When C1 Hf3 N2 Zr1 in R3m, rhombohedral (uniaxial [11-20] strain of +1.5%) is calculated with v2-sregTM, the DOS near EF (about ±0.2 eV) is 0.430 states/eV per atom.
When Zr2Nb4TaMoGe4 in I4mm is calculated with hybrid DFT (HSE06), the computed band-gap energy is 0.00 eV.
When Rh3 V1 in P63/mmc, hexagonal (at the lattice parameters of VCu3) is calculated with DFT-PBEsol, the DOS near EF (about ±0.2 eV) is 0.516 states/eV per atom.
We ran DFT-PBEsol on Cu4 Ga1 Y5 in P4/mmm, tetragonal (at p = 4 GPa) and found that its DOS near EF (about ±0.2 eV) is 0.584 states/eV per atom.
We ran TPSS on Ga4 Mg3 Pt2 in C2/m, monoclinic and found that its computed band-gap energy is 0.00 eV.
When Ca4ZnCu5In2 in Amm2 (on the lattice of Ca4ZnCu5Al2) is calculated with DFT (r2SCAN), the mean nearest-neighbour distance is 2.743 Å and the average nearest-neighbor distance at the 6-coordinate In site is 2.703 Å.
When Pd1 Ta3 in Pm-3n, cubic is calculated with EAM (force field), the lowest zone-center optical phonon frequency (negative if imaginary) is 74.79 cm-1.
When C1 Lu2 in R-3m, rhombohedral (at the lattice parameters of Y2C) is calculated with DFT-PBEsol, the mean nearest-neighbour distance is 2.431 Å and the average nearest-neighbor distance at the 3-coordinate Lu site is 2.431 Å.
We ran DFT-PBEsol on N1 Zr6 in P-31m, trigonal and found that its DOS near EF (about ±0.2 eV) is 0.906 states/eV per atom.
We ran hybrid DFT (HSE06) on Gd2CN2O2 in P-3m1 and found that its net spin moment is 2.00 μ_B/atom.
When Hf2 Mg2 Ti1 in I4/mmm, tetragonal is calculated with SCAN (remark: doubtful: it includes the strain energy of another functional's geometry), the formation energy from the elements is 0.01 eV/atom.
When Sn3ZnN2 in P63/mmc is calculated with DFT (r2SCAN), the formation energy from the elements is 0.43 eV/atom.
We ran DFT-PBEsol on Sc2Ru6C in Fm-3m and found that its DOS near EF (about ±0.2 eV) is 1.411 states/eV per atom.
We ran PET-OMat-S (machine-learned potential) on Co7 Na4 O16 in P21, monoclinic and found that its G_Hill is 34.94 GPa, its isotropic Young's modulus in the Voigt–Reuss–Hill (VRH) scheme is 93.29 GPa, its Voigt-Reuss-Hill Poisson ratio ν_VRH is 0.335, its isotropic aggregate VP is 5.808 km s⁻¹, its transverse elastic wave velocity in the polycrystal is 2.894 km s⁻¹ and its θD from elastic constants is 432.0 K.
When Al2 As6 Ga1 In3 in Cm, monoclinic is calculated with TPSS, the formation energy from the elements is -0.31 eV/atom.
We ran hybrid DFT (HSE06) on Al1 C2 In1 Nb4 in P-6m2, hexagonal (remark: doubtful: it includes the strain energy of another functional's geometry) and found that its formation energy from the elements is -0.63 eV/atom.
We ran r²SCAN+D3(BJ) on In2 Se1 Te1 in P3m1, trigonal and found that its directional harmonic mean hole mass ⟨1/mh*⟩⁻¹ is 0.169 mₑ, its G_Hill is 14.31 GPa, its isotropic Young's modulus in the Voigt–Reuss–Hill (VRH) scheme is 35.99 GPa, its elastic stiffness constant C11 is 61.38 GPa and its elastic stiffness constant C12 is 19.45 GPa.
When In1 N4 Sn1 Zr4 in Cm, monoclinic is calculated with DFT (LDA), the DOS near EF (about ±0.2 eV) is 0.331 states/eV per atom.
When ZrAgSi2 in P4/nmm is calculated with OFR2, the volume per atom is 16.8 A^3/atom.
We ran DFT-PBEsol on Nb3 Pt1 Ru4 in I4/mmm, tetragonal and found that its lowest zone-center optical phonon frequency (negative if imaginary) is -64.71 cm-1.
We ran DFT (LDA) on C38-type manganese aluminum germanide and found that its DOS near EF (about ±0.2 eV) is 0.665 states/eV per atom, its spin polarization near the Fermi level is -63.03 %, its maximum site-projected spin moment is 1.477 μ_B, its magnetocrystalline anisotropy energy E_MCA (positive favors an easy axis) is 0.102 meV/atom, its magnetocrystalline anisotropy constant K (K > 0 for an easy axis) is 1.165 MJ/m³ and its μ_orb of the most magnetic element is 0.032 μ_B. In the lab, it shows an ordered moment of 1.4 μB (powder, for Mn, neutron diffraction) and a magnetic anisotropy constant of 0.97 MJ/m³ (before correction for the dipole–dipole interaction energy, extrapolated to 0 K, by magnetisation measurements, on a single crystal).
We ran DFT (LDA) on Al4 Co3 Pt1 in Pmmm, orthorhombic (remark: doubtful: it includes the strain energy of another functional's geometry) and found that its formation energy from the elements is -0.72 eV/atom.
When Ni3Nb2S8 in P-3m1 is calculated with rVV10 (remark: not the ground state), the formation energy from the elements is -0.62 eV/atom.
When As2 B3 In1 N2 in Pmm2, orthorhombic is calculated with rev-vdW-DF2, the volume per atom is 15.2 A^3/atom.